## K2Ca2Cl5Br (Cmmm)
DFT-PBEsol results
volumetric mass density: 2.224 g cm⁻³
mean nearest-neighbour (NN) spacing: 2.804 angstrom
unit-cell edge length a: 10.63 angstrom
b-axis length: 11.03 angstrom
length of lattice vector c: 5.292 angstrom
avg. NN distance at the K site (12 neighbors): 3.811 angstrom

## HfPtS4 (C2/m)
PBE+D3(BJ) results
volumetric mass density: 6.921 g cm⁻³
mean nearest-neighbour (NN) spacing: 2.441 angstrom
unit-cell edge length a: 12.60 angstrom
b-axis length: 3.571 angstrom
length of lattice vector c: 5.886 angstrom
cell angle beta (conventional cell): 114.6 deg

## Hg2Mn4Se5Te (P3m1)
DFT (r2SCAN) results
volumetric mass density: 5.660 g cm⁻³
mean nearest-neighbour (NN) spacing: 2.603 angstrom
unit-cell edge length a: 4.311 angstrom
length of lattice vector c: 20.84 angstrom
avg. NN distance at the Mn site (4 neighbors): 2.594 angstrom

## Hf2SiC3 (Cm)
DFT-PBEsol results
volumetric mass density: 9.817 g cm⁻³
mean nearest-neighbour (NN) spacing: 1.862 angstrom
unit-cell edge length a: 10.52 angstrom
b-axis length: 2.950 angstrom
length of lattice vector c: 5.282 angstrom
cell angle beta (conventional cell): 119.6 deg

## Pb2GeSSe2 (Immm)
DFT-PBEsol results
volumetric mass density: 7.390 g cm⁻³
mean nearest-neighbour (NN) spacing: 2.848 angstrom
unit-cell edge length a: 4.104 angstrom
b-axis length: 5.918 angstrom
length of lattice vector c: 12.53 angstrom
avg. NN distance at the Ge site (6 neighbors): 2.852 angstrom

## Re3MoO12 (P4/mmm)
DFT-PBEsol results
remark: doubtful
volumetric mass density: 6.551 g cm⁻³
mean nearest-neighbour (NN) spacing: 1.879 angstrom
length of lattice vector c: 7.542 angstrom
avg. NN distance at the Re site (5 neighbors): 1.881 angstrom

## CdSnSe2 (P4mm)
rev-vdW-DF2 results
volumetric mass density: 5.944 g cm⁻³
mean nearest-neighbour (NN) spacing: 2.771 angstrom
unit-cell edge length a: 5.252 angstrom
length of lattice vector c: 3.941 angstrom
avg. NN distance at the Se site (4 neighbors): 2.835 angstrom

## Ru4CSi3 (R3)
DFT (r2SCAN) results
volumetric mass density: 8.274 g cm⁻³
mean nearest-neighbour (NN) spacing: 2.199 angstrom
unit-cell edge length a: 6.744 angstrom
length of lattice vector c: 7.652 angstrom
avg. NN distance at the C site (13 neighbors): 2.692 angstrom

## ScAl3O6 (Cm)
DFT (r2SCAN) results
volumetric mass density: 3.822 g cm⁻³
mean nearest-neighbour (NN) spacing: 1.862 angstrom
unit-cell edge length a: 10.81 angstrom
b-axis length: 2.926 angstrom
length of lattice vector c: 6.337 angstrom
cell angle beta (conventional cell): 105.8 deg

## RuSi2 (Fm-3m)
DFT-PBEsol results
volumetric mass density: 5.861 g cm⁻³
mean nearest-neighbour (NN) spacing: 2.437 angstrom
unit-cell edge length a: 5.627 angstrom
avg. NN distance at the Ru site (8 neighbors): 2.437 angstrom

## A15 V3Pt (Pm-3n)
DFT-PBE results
volumetric mass density: 10.38 g cm⁻³
mean nearest-neighbour (NN) spacing: 2.476 angstrom
unit-cell edge length a: 4.811 angstrom
avg. NN distance at the Pt site (12 neighbors): 2.689 angstrom
expt.: a = 4.808 Å (cubic)

## TaSiC2 (P63mc)
DFT (LDA) results
volumetric mass density: 8.104 g cm⁻³
mean nearest-neighbour (NN) spacing: 1.942 angstrom
unit-cell edge length a: 3.180 angstrom
length of lattice vector c: 10.90 angstrom
avg. NN distance at the Ta site (4 neighbors): 2.059 angstrom

## KCuAgI3 (Pmm2)
DFT-PBEsol results
volumetric mass density: 5.052 g cm⁻³
mean nearest-neighbour (NN) spacing: 2.833 angstrom
unit-cell edge length a: 4.317 angstrom
b-axis length: 4.339 angstrom
length of lattice vector c: 10.37 angstrom
avg. NN distance at the Cu site (4 neighbors): 2.595 angstrom

## Sn5C7Si4 (P3m1)
DFT-PBEsol results
volumetric mass density: 5.598 g cm⁻³
mean nearest-neighbour (NN) spacing: 2.029 angstrom
unit-cell edge length a: 2.982 angstrom
length of lattice vector c: 30.44 angstrom
avg. NN distance at the C site (4 neighbors): 1.918 angstrom

## triniobium tin (P6_3/mmc)
DFT-PBEsol results
volumetric mass density: 9.001 g cm⁻³
mean nearest-neighbour (NN) spacing: 2.840 angstrom
unit-cell edge length a: 5.887 angstrom
length of lattice vector c: 4.886 angstrom
avg. NN distance at the Nb site (12 neighbors): 2.953 angstrom
expt.: Nb3Sn (Pm-3n): density 8.92 g/cm³

## NbN (Fm-3m)
DFT-PBEsol results
volumetric mass density: 8.463 g cm⁻³
mean nearest-neighbour (NN) spacing: 2.189 angstrom
unit-cell edge length a: 4.378 angstrom
avg. NN distance at the Nb site (6 neighbors): 2.189 angstrom
expt.: density 8360 kg/m³ (cubic), a = 4.394 Å (NaCl type, 298 K)

## SrZn2N2 (P-3m1)
DFT (r2SCAN) results
volumetric mass density: 6.064 g cm⁻³
mean nearest-neighbour (NN) spacing: 2.234 angstrom
unit-cell edge length a: 3.534 angstrom
length of lattice vector c: 6.237 angstrom
avg. NN distance at the N site (4 neighbors): 2.141 angstrom

## ordered CuSe0.25Te0.75 (P4mm)
PBE+D3(BJ) results
volumetric mass density: 7.307 g cm⁻³
mean nearest-neighbour (NN) spacing: 2.533 angstrom
unit-cell edge length a: 3.771 angstrom
length of lattice vector c: 11.44 angstrom
avg. NN distance at the Cu site (8 neighbors): 2.611 angstrom

## MnTe (P63/mmc)
DFT-PBEsol results
volumetric mass density: 7.052 g cm⁻³
mean nearest-neighbour (NN) spacing: 2.781 angstrom
unit-cell edge length a: 3.989 angstrom
length of lattice vector c: 6.238 angstrom
avg. NN distance at the Te site (6 neighbors): 2.781 angstrom
expt.: density 6.14 g/cm³ (α, NiAs type, from older lattice constants, X-ray lattice constants), a = 4.155, c = 6.711 Å (diffraction)

## Bi2SeTe2 (R-3m)
PBE+D3(BJ) results
volumetric mass density: 7.879 g cm⁻³
mean nearest-neighbour (NN) spacing: 3.058 angstrom
unit-cell edge length a: 4.299 angstrom
length of lattice vector c: 29.72 angstrom
avg. NN distance at the Bi site (6 neighbors): 3.068 angstrom
expt.: density 8.08 g/cm³ (kawazulite, calculated from X-ray cell), a = 4.298 Å (tetradymite type)

## Ti3PtGe4 (Pm)
DFT-PBEsol results
volumetric mass density: 8.239 g cm⁻³
mean nearest-neighbour (NN) spacing: 2.594 angstrom
unit-cell edge length a: 5.264 angstrom
b-axis length: 3.752 angstrom
length of lattice vector c: 6.508 angstrom
cell angle beta (conventional cell): 99.35 deg

## AgKBr2 (P4/mmm)
DFT-PBE results
volumetric mass density: 4.640 g cm⁻³
mean nearest-neighbour (NN) spacing: 3.271 angstrom
unit-cell edge length a: 3.795 angstrom
length of lattice vector c: 22.88 angstrom
avg. NN distance at the Ag site (14 neighbors): 3.428 angstrom

## TiGaO3 (R3c)
DFT (LDA) results
volumetric mass density: 5.540 g cm⁻³
mean nearest-neighbour (NN) spacing: 1.928 angstrom
unit-cell edge length a: 5.048 angstrom
length of lattice vector c: 13.50 angstrom
avg. NN distance at the Ga site (6 neighbors): 2.017 angstrom

## PtSSe (P-3m1), ordered P-3m1 structure with 12% unlike-atom pairs
PBE+D3(BJ) results
volumetric mass density: 9.173 g cm⁻³
mean nearest-neighbour (NN) spacing: 2.462 angstrom
unit-cell edge length a: 3.674 angstrom
length of lattice vector c: 18.96 angstrom

## V2MoN3 (Immm)
DFT-PBE results
volumetric mass density: 7.192 g cm⁻³
mean nearest-neighbour (NN) spacing: 2.066 angstrom
unit-cell edge length a: 2.937 angstrom
b-axis length: 4.197 angstrom
length of lattice vector c: 8.985 angstrom
avg. NN distance at the V site (6 neighbors): 2.077 angstrom

## SnWO5 (I4mm)
DFT (LDA) results
volumetric mass density: 5.058 g cm⁻³
mean nearest-neighbour (NN) spacing: 1.834 angstrom
unit-cell edge length a: 5.231 angstrom
length of lattice vector c: 9.181 angstrom
avg. NN distance at the Sn site (5 neighbors): 1.962 angstrom

## Pb8Sb4OH2 (I4/mmm)
DFT-PBEsol results
volumetric mass density: 9.322 g cm⁻³
mean nearest-neighbour (NN) spacing: 2.619 angstrom
unit-cell edge length a: 4.754 angstrom
length of lattice vector c: 34.09 angstrom
mean first-shell distance at the Pb site: 2.482 angstrom

## Au (Fm-3m), -1.5% biaxial strain in the (001) plane
DFT-PBEsol results
volumetric mass density: 19.31 g cm⁻³
mean nearest-neighbour (NN) spacing: 2.843 angstrom
minimum first-shell distance around Au: 2.843 angstrom
longest center-to-vertex distance in the Au coordination polyhedron: 2.904 angstrom
ε⊥ (normal to the (001) plane): 2.677 %
expt.: unstrained Au (native gold, Fm-3m): density 19.3 g/cm³

## GeSc2S2Te2 (R3m)
rev-vdW-DF2 results
volumetric mass density: 4.347 g cm⁻³
mean nearest-neighbour (NN) spacing: 2.623 angstrom
unit-cell edge length a: 3.715 angstrom
length of lattice vector c: 46.21 angstrom
mean first-shell distance at the Sc site: 2.980 angstrom

## pyrite-type palladium disulfide (Pa-3)
DFT (r2SCAN) results
volumetric mass density: 5.444 g cm⁻³
mean nearest-neighbour (NN) spacing: 2.194 angstrom
unit-cell edge length a: 5.926 angstrom
avg. NN distance at the S site (4 neighbors): 2.396 angstrom
expt.: PdS2 (orthorhombic, Pbca): density 4.71 g/cm³

## Cd4SSe2Te (Pmm2)
DFT-PBEsol results
volumetric mass density: 5.543 g cm⁻³
mean nearest-neighbour (NN) spacing: 2.627 angstrom
unit-cell edge length a: 4.343 angstrom
b-axis length: 4.344 angstrom
length of lattice vector c: 12.19 angstrom
avg. NN distance at the Cd site (4 neighbors): 2.655 angstrom

## Mo6PtAl (Pm-3), uniaxial [001] strain of +2%
DFT-PBEsol results
volumetric mass density: 10.85 g cm⁻³
mean nearest-neighbour (NN) spacing: 2.518 angstrom
minimum first-shell distance around Mo: 2.413 angstrom
longest center-to-vertex distance in the Mo coordination polyhedron: 3.066 angstrom
average lateral strain: -0.420 %